With vdW-DF3-opt2, we obtain for Cr$_{2}$AlC MAX phase [P6$_{3}$/mmc] a G (polycrystalline average) of 136 GPa, an orientation-averaged Young's modulus of 327 GPa, a Poisson's ratio (polycrystalline average) of 0.202, an elastic modulus C$_{11}$ of 358 GPa, an elastic modulus C$_{12}$ of 72.3 GPa and an elastic modulus C$_{13}$ of 107 GPa. In the lab, Cr2AlC (P63/mmc) shows a shear modulus of 121 GPa (ceramic), a Young's modulus of 282 GPa (polycrystal, parallel to compaction direction, sample density 4.94 g/cm3) and a Poisson's ratio of 0.2. With AM05, we obtain for antifluorite Na2S [Fm-3m] a G (polycrystalline average) of 18.0 GPa, an orientation-averaged Young's modulus of 44.3 GPa, a Poisson's ratio (polycrystalline average) of 0.231, an elastic modulus C$_{11}$ of 53.4 GPa, an elastic modulus C$_{12}$ of 14.6 GPa and an elastic modulus C$_{13}$ of 14.6 GPa. Experiment gives it a C11 of 81.4 GPa (antifluorite) and a C12 of 33.4 GPa (antifluorite). Calculations on wurtzite ZnS [P6$_{3}$mc] with HSE yield a G (polycrystalline average) of 34.1 GPa, an orientation-averaged Young's modulus of 88.8 GPa, a Poisson's ratio (polycrystalline average) of 0.302, an elastic modulus C$_{11}$ of 122 GPa, an elastic modulus C$_{12}$ of 55.6 GPa and an elastic modulus C$_{13}$ of 43.3 GPa. Experiment gives ZnS (P63mc) a shear modulus of 33.3 GPa (single crystal), a Young's modulus of 87.3 GPa (single crystal), a Poisson's ratio of 0.31 (single crystal), a C11 of 122 GPa (single crystal, ultrasonic), a C12 of 66.3 GPa and a C13 of 50.9 GPa. Calculations on MgIn$_{2}$S$_{4}$ [Imma] with r2SCAN+rVV10 yield a G (polycrystalline average) of 28.8 GPa, an orientation-averaged Young's modulus of 76.8 GPa and a Poisson's ratio (polycrystalline average) of 0.334. Calculations on PrFe$_{4}$P$_{12}$ [Im$\bar{3}$] with HSEsol yield a G (polycrystalline average) of 140 GPa, an orientation-averaged Young's modulus of 334 GPa, a Poisson's ratio (polycrystalline average) of 0.196, an elastic modulus C$_{11}$ of 382 GPa, an elastic modulus C$_{12}$ of 84.0 GPa and an elastic modulus C$_{13}$ of 84.0 GPa. With r2SCAN+rVV10, we obtain for diaspore (AlO(OH)) [Pnma] a G (polycrystalline average) of 124 GPa, an orientation-averaged Young's modulus of 296 GPa, a Poisson's ratio (polycrystalline average) of 0.192, an elastic modulus C$_{11}$ of 355 GPa, an elastic modulus C$_{12}$ of 95.9 GPa and an elastic modulus C$_{13}$ of 76.9 GPa. Measurements on AlO(OH) (Pnma) find a shear modulus of 117.2 GPa (by Brillouin spectroscopy, on a single crystal). With rev-vdW-DF2, we obtain for Cu [Fm-3m] a G (polycrystalline average) of 52.0 GPa, an orientation-averaged Young's modulus of 140 GPa, a Poisson's ratio (polycrystalline average) of 0.343, an elastic modulus C$_{11}$ of 185 GPa, an elastic modulus C$_{12}$ of 130 GPa and an elastic modulus C$_{13}$ of 130 GPa. When it is measured, the shear modulus is 48.3 GPa (293 K, isotropic aggregate), the Young's modulus is 120 GPa (hard drawn), the Poisson's ratio is 0.34 (fcc, 298 K), the C11 is 166.1 GPa (single crystal) and the C12 is 121 GPa (fcc, single crystal). Calculations on clinopyroxene CaFeSi$_{2}$O$_{6}$ with r2SCAN+U yield a G (polycrystalline average) of 51.0 GPa, an orientation-averaged Young's modulus of 134 GPa, a Poisson's ratio (polycrystalline average) of 0.309, an elastic modulus C$_{11}$ of 213 GPa, an elastic modulus C$_{12}$ of 88.0 GPa and an elastic modulus C$_{13}$ of 66.1 GPa. In experiments on CaFeSi2O6 (C2/c), the shear modulus is 61 GPa (hedenbergite, single crystal, 298 K, isotropic aggregate value).